Computed values

rutile-type SiO2 was studied in HSE06@PBE, where its calculated smallest direct gap equals 7.516 eV. Measurements on SiO2 (P42/mnm) find an optical gap of 8.75 eV (single crystal, 290 K, optical absorption threshold). Within GGA-PBE, Cu1 Sn4 in I4/mmm is found to have a density of states within about 0.2 eV of the Fermi level of 0.459 states/eV per atom. SrSi2 in P-3m1 (on the lattice of CaSi2) was studied in RPBE, where its density of states within about 0.2 eV of the Fermi level equals 0.212 states/eV per atom and its mean Fermi velocity equals 6.215 10⁵ m/s. F4 Sc1 Tl1 in P4/mmm was studied in DFT-LDA, where its volume equals 16.5 Å³ per atom. Li1 Mg1 Sn1 in P63/mmc was studied in MACE-MPA-0 (machine-learned potential), where its formation energy equals -0.25 eV per atom. MnFeNi in Cm (+1.5% uniaxial strain along [010]) was studied in SevenNet-0 (machine-learned potential), where its energy relative to the unstrained cell equals 2.031 meV/atom and its uniaxial stress, positive in tension equals 3.810 GPa. As2 Nb3 Sb2 Ta1 in Pmm2 was studied in PET-OMat-S (machine-learned potential), where its bulk modulus equals 143 GPa. Within GGA-PBEsol, a two-dimensional (2D) nanosheet of Cl4 N1 O1 Sc4 (remark: doubtful) is found to have a work function of 4.35 eV. A two-dimensional (2D) nanosheet of In2 Sn1 Te4 was studied in GGA-PBEsol, where its density of states within about 0.2 eV of the Fermi level equals 0.255 states/eV per atom. ordered Ga0.875Al0.125P in P-4m2 (+1.2% biaxial strain in the (001) plane) was studied in PBEsol+D3, where its calculated band gap equals 1.25 eV. Within GGA-PBE, HfTiSSe3 in P3m1 (remark: doubtful) is found to have a density of states within about 0.2 eV of the Fermi level of 0.181 states/eV per atom. Within HSE06@PBE, MgHgZn2S4 in P3m1 (P3m1 order with 20% unlike pairs) is found to have a calculated band gap of 1.96 eV. V4Co2C in Fd-3m was studied in GGA-PBE, where its lattice constant a equals 10.87 Å. Within RPBE, 4H-Au (-1.5% uniaxial strain along [0001]) is found to have a volume of 18.7 Å³ per atom. Experiment gives unstrained Au (Fm-3m) a volume of 16.88 Å³/atom (293 K, diffraction). Ge2SSe in Pmn21 (at 3 GPa) was studied in rVV10, where its calculated band gap equals 0.73 eV. When Ge2SSe (alloy, Pnma) at ambient pressure is measured, the band gap is 1.38 eV (polarised absorption and photoreflectance). Within GGA-PBE, Fe7Co in C2/m (+1.5% uniaxial strain along [001]) is found to have a longest distance from Co to its first shell of neighbours of 2.499 Å and a mean transverse strain of -0.374 %. Within PBEsol+D3, In2NAs in P-4m2 (remark: without LO-TO splitting) is found to have a highest zone-center phonon of 406 cm⁻¹. hexagonal NbB2 was studied in WC, where its density of states within about 0.2 eV of the Fermi level equals 0.338 states/eV per atom and its mean Fermi velocity equals 8.256 10⁵ m/s. C1 Cu2 N2 in I4/mmm (-2.25% biaxial strain in the (100) plane) was studied in vdW-DF-cx (remark: without LO-TO splitting), where its highest zone-center phonon equals 1959 cm⁻¹. Within r²SCAN+rVV10, O6 Sn1 Sr2 Ti1 in Fm-3m (remark: doubtful: it includes the strain energy of another functional's geometry) is found to have a formation energy of -3.07 eV per atom. Within GGA-PBE, Al2 In3 N6 Sc1 in P31m (-2.4% uniaxial strain along [11-20], other dimensions held) is found to have an electron effective mass of 0.20 electron masses. Within optB88-vdW, hexagonal WS2 is found to have a volume of 18.4 Å³ per atom. Experiment gives it a volume of 17.68 Å³/atom (diffraction). Within r²SCAN, Ag3 Au1 In1 in R3m (-1.5% biaxial strain in the (0001) plane) is found to have a calculated band gap of 0.00 eV. Within PET-OMat-S (machine-learned potential), Cu6S5Te in P3m1 is found to have a bulk modulus of 76 GPa. Within GGA-PBEsol, ordered Cd0.625Zn0.375Te in Cm (remark: doubtful: it includes the strain energy of another functional's geometry) is found to have a formation energy of -0.36 eV per atom. Within rev-vdW-DF2, GeBi2Sb2Te7 in P-3m1 (remark: doubtful: the gap is so narrow that the bands may be inverted) is found to have an electron effective mass of 0.10 electron masses. Al1 Ga2 P4 Y1 in Pm was studied in GGA-PBE, where its electron effective mass equals 0.12 electron masses. Within rev-vdW-DF2, Cd1 Mg2 O4 Sn1 in Pm (at 2 GPa) is found to have an electron effective mass of 0.65 electron masses. Within MACE-MPA-0 (machine-learned potential), ordered AgCl0.8Br0.2 in C2/m (+3% biaxial strain in the (001) plane) is found to have a volume of 23.3 Å³ per atom. Within HSE06@PBE, S2 Se1 Te1 Zn4 in P3m1 (P3m1 order with 40% unlike pairs) is found to have a calculated band gap of 1.12 eV. TaSi2CGe2 in P3m1 (-1.5% biaxial strain in the (0001) plane) was studied in GGA-PBE, where its volume equals 17.6 Å³ per atom. Within GGA-PBE, Mg1 S2 Se2 Zn3 in P3m1 (-2.25% uniaxial strain along [0001], other dimensions held) (remark: without LO-TO splitting) is found to have a highest zone-center phonon of 379 cm⁻¹.